When RbPo2 (I4/mmm) is calculated with r2SCAN+rVV10, the density ρ is 6.34 g/cm^3, the crystal binding energy relative to isolated atoms is 2.53 eV per atom and the density of states at the Fermi energy is 0.32 per eV per atom.
When Li3In (No. 225) is calculated with anisotropic Eliashberg theory in PBEsol, the anisotropic Eliashberg Tc is 1.1 K.
We ran r2SCAN+D4 on Zr2TiTe2 (No. 139) and found that its cell volume per atom is 25.1 Å³ per atom.
When pyrite-type platinum dibismuthide is calculated with DFT-r2SCAN, the computed band-gap energy is 0.00 eV. As measured, PtBi2 (Pa-3) has a band gap of 0 eV (a metal, no gap).